Task: estimate the HSE06 result for Au$_3$Cs$_3$P$_2$ (R$\bar{3}$m, rhombohedral) (+2.25% strain applied along the [11$\bar{2}$0] axis).
Answer: theoretical band gap E$_g$ 1.69 eV

Q: What does PBEsol give for Al$_5$P$_3$AsSb (R3m, rhombohedral)?
A: The frequency of the lowest Γ-point optical mode (negative values denote imaginary frequencies) is 44.96 1/cm.

Experimentally, unstrained CuLaO2 (R-3m) has a volume of 18.10 Å³/atom (diffraction).
Q: What does SCAN+rVV10 give for delafossite CuLaO$_2$ (-1.2% equibiaxial strain in (0001))?
A: The average volume per atom is 17.6 A^3/atom.

In the lab, Sr2TiO4 (I4/mmm) shows a band gap of 3.25 eV (powder, photoelectrochemical photocurrent spectrum).
Q: What does WC give for Ruddlesden-Popper distrontium titanate (I4/mmm, tetragonal)?
A: The theoretical band gap E$_g$ is 1.99 eV.

Q: What does PBEsol+DMFT give for LaPdIrGe2 (I-4m2)?
A: The largest persistent d-electron local moment in the paramagnet is 0.044 μB, the largest unscreened (instantaneous) d-shell local moment is 0.770 μB and the effective mass enhancement is 1.008.

Q: What does AK13 give for Au$_2$K$_2$RbCsP$_2$ (Pm, monoclinic) (remark: doubtful)?
A: The electron effective mass is 0.53 m0.

Q: What does PBEsol give for Y2Ir6B (Fm-3m)?
A: The D(E) averaged from about 0.2 eV below to about 0.2 eV above E$_F$ is 0.452 states/eV per atom, the G$_H$ is 126.8 GPa, the aggregate Young's modulus Y (VRH) is 324.6 GPa, the single-crystal elastic constant C11 is 397.6 GPa, the single-crystal elastic constant C12 is 170.5 GPa and the single-crystal elastic constant C44 is 136.5 GPa.

Task: estimate the HSE06 result for Zn$_2$Mg$_3$S$_3$Se$_2$ (R3m, rhombohedral) (-0.75% strain applied along the [1$\bar{1}$00] axis).
Answer: theoretical minimum direct band gap 3.141 eV